Simulation summary

With r2SCAN, we obtain for tetragonal V₃Si (310) (space group P4₂/n) a work function of 4.2 eV. Measurements on V3Si (A15 (beta-tungsten structure), Pm-3n) find a work function of 4.4 eV ((001) face, previous measurement quoted).
Calculations on monoclinic Zr₂NiAs (100) (space group P2₁/m) (spin-restricted) with r2SCAN yield a work function of 4.1 eV.
With r2SCAN, we obtain for tetragonal Ag₂BeSnS₄ (123) (space group I-4) (remark: may be polar) a γ_surf of 0.5 J/m².
Calculations on monoclinic NaNb₂O₄(AsO₄) (space group P2₁/c) with r2SCAN yield a mass per unit volume of 4.38 g/cc, a decomposition energy (negative if stable) of -10 meV per atom and an atomization energy per atom of 5.69 eV atom⁻¹.
With r2SCAN+rVV10, we obtain for tetragonal Ag₂ZnSiTe₄ (space group I-4) an E_surf of the energetically most favourable (001) termination of 0.431 J/m².
Calculations on orthorhombic SrCa₂CdO₄ (space group Cmmm) with r2SCAN yield a ΔH_f of -2.6 eV atom⁻¹.
With r2SCAN, we obtain for cubic Fe₇Ni (100) (space group Im-3m) a γ_surf of 2.6 J/m².
Calculations on Ag18Bi5GaSe18 (space group P3) (no spin) with r2SCAN+rVV10 yield a mass per unit volume of 7.32 g/cc and an atomization energy per atom of 3.09 eV atom⁻¹.
With the study of adsorption in BEEF-vdW (on RPBE's structures), we obtain for the (112) surface of Pd5InAs (space group P4/mmm) a BEEF-vdW ensemble uncertainty in the H adsorption energy of 0.11 eV, a BEEF-vdW ensemble uncertainty in the O adsorption energy of 0.24 eV and a σ_BEEF-vdW(ΔE_ads(H) − ΔE_ads(O)) of 0.20 eV.
With r2SCAN, we obtain for Hf15ReO32 (space group P1) a modulus of elasticity in shear of 101 GPa and a tensile modulus of 262 GPa.
With r2SCAN, we obtain for double perovskite NaLaMgWO₆ (space group C2/m) an atomic volume of 12 Å³ per atom. Experimentally, NaLaMgWO6 (C2/m) has a volume of 12.05 Å³/atom (diffraction).
Calculations on monoclinic Co₆C₁₃O₁₂S₂ (space group Cc) with r2SCAN+rVV10 yield an atomic volume of 15 Å³ per atom. When it is measured, the volume is 16.59 Å³/atom (diffraction).
Calculations on interstitial Na in Sr2PtTiO6 (space group I4/m) with the study of a defect (r2SCAN, against HSE06's band edges) yield a defect formation energy E_f (E_F at midgap, most favorable chemical potentials) of 3.98 eV and an interstitial E_f at E_F = E_g/2 (elemental chemical potential) of 1.52 eV.
Calculations on rhombohedral CaSnF₆ (space group R-3) with a hybrid's calculation of manganese's light (HSE06 ΔSCF on r2SCAN+U's structure, scaled to measurement) yield a Mn²⁺ emission energy of 2.333 eV.
Calculations on orthorhombic CsVOF₄ (space group Pnma) with r2SCAN yield a magnetic moment of 0.0 μ_B/atom.
Calculations on orthorhombic Mn₃Sn₂ (201) (space group Pnma) with r2SCAN yield a work function of 4.3 eV.
Calculations on CsCl-type YIn with r2SCAN yield an atomic volume of 26 Å³ per atom. Experimentally, it has a volume of 27.65 Å³/atom (diffraction).
Calculations on BaZnVF7 (space group P21/c) with HSE06 yield a theoretical minimum vertical gap between the valence and conduction bands of 3.62 eV and a theoretical band-gap energy (incl. SOC) of 3.60 eV.
Calculations on monoclinic Ca₃SnV₄(PO₄)₈ (space group Cm) with r2SCAN+U yield a mass per unit volume of 3.42 g/cc and a decomposition energy (negative if stable) of 40 meV per atom.
Calculations on epsilon-VO(PO₄) (space group Cc) with r2SCAN yield a theoretical minimum vertical gap between the valence and conduction bands of 2.05 eV.
Calculations on tetragonal AlAsO₄ (space group I-4) with r2SCAN's bands and phonons, by Fröhlich's formula yield a larger of the electron and hole Fröhlich coupling constants, using r2SCAN phonons of 7.1.
Calculations on Ga15Mo8BO48 (space group Fmm2) with r2SCANh yield an atomic volume of 10 Å³ per atom.
With HSE06, we obtain for SrBiO3 (space group P21/c) a theoretical VBM–CBM gap of 1.2 eV.
Calculations on hexagonal NbV₃Se₈ (space group P-6m2) with r2SCAN+rVV10 yield a formation energy E_f of the most favorable swap defect between two different elements of -0.18 eV.